[PBEsol] HfZrCSe in R3m, +2.4% biaxial strain in the (0001) plane, other dimensions held (remark: doubtful: the smearing may have much effect on the result): DOS at the Fermi level = 0.231 states/eV per atom
[r²SCAN] LaIr3Si2 in P6/mmm, at 5 GPa: near-Fermi-level density of states (DOS, window half-width ≈ 0.2 eV) = 0.232 states/eV per atom
[PBEsol] FeB-type titanium monosilicide in Pnma: near-Fermi-level density of states (DOS, window half-width ≈ 0.2 eV) = 0.286 states/eV per atom
[PET-OMat-S (machine-learned potential)] ordered RuGe0.25Si0.75 in R3: bulk modulus = 187 GPa
[rSCAN] SbBN2 in P-6m2: near-Fermi-level density of states (DOS, window half-width ≈ 0.2 eV) = 0.387 states/eV per atom
[LDA] S in P3121 (remark: doubtful: it includes the strain energy of another functional's geometry): structural energy difference relative to the Pm-3m form = -290.9 meV per atom
[r²SCAN] γ-nickel: near-Fermi-level density of states (DOS, window half-width ≈ 0.2 eV) = 1.388 states/eV per atom, Fermi velocity averaged over the Fermi surface = 3.318 10⁵ m/s, spin polarization near EF = -79.85 %, highest spin moment of any atom = 0.748 μ_B [experiment: ordered moment 0.62 μB (for Ni, neutron scattering)]
[PBEsol] TaWO4 in Cmmm: near-Fermi-level density of states (DOS, window half-width ≈ 0.2 eV) = 0.492 states/eV per atom
[LDA] SnGeSi2O8 in P2/m, +1.5% biaxial strain in the (001) plane: computed minimum direct band gap = 2.034 eV
[MACE-MPA-0 (machine-learned potential)] L10 titanium aluminide, +2.4% biaxial strain in the (100) plane: strain energy Es = 14.05 meV per atom, mean in-plane normal stress in the tension-positive convention = 5.608 GPa
[PBEsol] HfWFe2 in P4/mmm: mass density = 14.05 g/cm3, average nearest-neighbor distance = 2.595 Å, lattice parameter a = 3.004 Å, unit-cell edge length c = 6.206 Å, mean distance between the iron site and the 14 closest atoms = 2.806 Å
[PBEsol] MgZn3S3Se in R3m, +1.5% uniaxial strain along [1-100], other dimensions held: me* = 0.16 m0
[PET-OMat-S (machine-learned potential)] In2Au2SbAs2P in Pmm2: lowest q = 0 optical phonon frequency ν_opt (minus sign if imaginary) = 27.50 cm^-1
[PBE] SnSi3 in P-4m2: lattice parameter a = 4.061 Å, unit-cell edge length c = 5.790 Å, mass density = 3.530 g/cm3, average nearest-neighbor distance = 2.454 Å, distance from silicon to the closest atom in its first coordination shell = 2.411 Å, d_max from Si to its first coordination shell = 2.581 Å
[PBEsol] barium iron niobate (Ba2FeNbO6) in P4/mmm: lattice parameter a = 3.994 Å, unit-cell edge length c = 8.261 Å, mass density = 6.546 g/cm3, average nearest-neighbor distance = 2.138 Å, distance from niobium to the closest atom in its first coordination shell = 1.961 Å, d_max from Nb to its first coordination shell = 1.997 Å
[r²SCAN] cubic indium germanate, +1% biaxial strain in the (110) plane, other dimensions held: strain energy Es = 3.277 meV per atom, mean in-plane normal stress in the tension-positive convention = 4.880 GPa
[PBE] LaYCr2O6 in R3, at 2.5 GPa: computed VBM–CBM gap = 1.50 eV
[PBEsol] ordered Si0.5Ge0.5 in P3m1, +3.6% biaxial strain in the (0001) plane: lattice parameter a = 4.071 Å, unit-cell edge length c = 9.485 Å, mass density = 3.686 g/cm3, average nearest-neighbor distance = 2.413 Å, distance from silicon to the closest atom in its first coordination shell = 2.406 Å, d_max from Si to its first coordination shell = 2.466 Å
[bond-order (force field)] ordered Cd0.75Zn0.25Te in Cm: atomic volume = 32.3 Å^3/atom
[PBEsol] Al3P2As in Imm2 (remark: doubtful: it includes the strain energy of another functional's geometry): ΔHf = -0.53 eV atom⁻¹
[PET-OMat-S (machine-learned potential)] zinc sulfide (ZnS) in P42/mnm: bulk modulus = 64 GPa [experiment: ZnS (phase not stated): bulk modulus 77.6 GPa]
[Stillinger-Weber (force field)] MoSSe, sheet, +0.8% uniaxial strain in its plane, at right angles to a shortest lattice vector: strain energy Es = 0.572 meV per atom, uniaxial stress (tension positive) = 0.766 N/m
[PBE+D3(BJ)] Sn4ZrSe10 in P-3m1: atomic volume = 25.4 Å^3/atom
[r²SCAN] PbSrTi2O6 in P4/mmm, at 20 GPa: computed minimum direct band gap = 1.824 eV
[MACE-MPA-0 (machine-learned potential)] HfZrTa2O8 in Pmmm: isotropic shear modulus μ (Hill approximation) = 70.16 GPa, Young's modulus (Voigt–Reuss–Hill average) = 190.2 GPa
[PET-OMat-S+D3(BJ) (machine-learned potential)] ZnSnS3 in P3m1, started as P3m1: ΔHf = -0.55 eV atom⁻¹
[MACE-MPA-0+D3(BJ) (machine-learned potential)] delta-gallium selenide, -0.5% uniaxial strain along [11-20]: strain energy Es = 0.157 meV per atom, longitudinal stress in uniaxial tension (+) or compression (−) = -0.411 GPa
[PW91] TiSiC2 in P3m1, -1% biaxial strain in the (0001) plane: computed VBM–CBM gap = 1.07 eV
[RPBE] PtCo7Ge7Si in Cm, -3% biaxial strain in the (010) plane (remark: doubtful): near-Fermi-level density of states (DOS, window half-width ≈ 0.4 eV) = 0.619 states/eV per atom
[r²SCAN] Hf2Ti2S4TeSe3, sheet, -1.5% uniaxial strain along a shortest lattice vector: strain energy Es = 2.046 meV per atom, uniaxial stress (tension positive) = -1.082 N/m
[PBE] GaAl6P7 in R3m: hole effective mass mh* harmonically averaged over directions = 0.348 m0
[LDA] Ge6SSe3Te2 in C2/m: ΔHf = -0.15 eV atom⁻¹